Simulation summary

[DFT (r2SCAN)] Nd2CrN2S [Pmmn] (remark: 4f moments left out): largest atomic moment = 2.32 μB, magnetisation = 0.00 T, size of the spin polarisation at Fermi level = 0.0 %, lead of parallel spins over the best other order = -118 meV per magnetic atom
[DFT (r2SCAN)] Fe5NiO6F2 [R-3m, no. 166]: volume = 10.8 Å³ per atom
[r²SCAN+rVV10] Rb2LiFeAs2 [P-4m2]: volume = 25.0 Å³ per atom
[DFT (r2SCAN)] Ca2Zr3O8 [Pm], no spin: density = 4.72 g/cm³, cohesive energy = 6.96 eV/atom
[DFT (r2SCAN)] orthorhombic lanthanum tantalate: density = 7.76 g/cm³, energy above competing phases = -52 meV/atom, cohesive energy = 7.39 eV/atom
[r²SCAN+D4] RhO(OH) (rhodium oxyhydroxide) [R3m, no. 160]: density = 6.14 g/cm³, energy above competing phases = 58 meV/atom
[r²SCAN+rVV10] AgI [I4/mmm]: volume = 30.6 Å³ per atom; vs experiment: AgI (P6mm): volume = 34.45 Å³/atom (diffraction)
[r²SCAN+rVV10] Be5MnP4 [I-4, no. 82]: volume = 13.7 Å³ per atom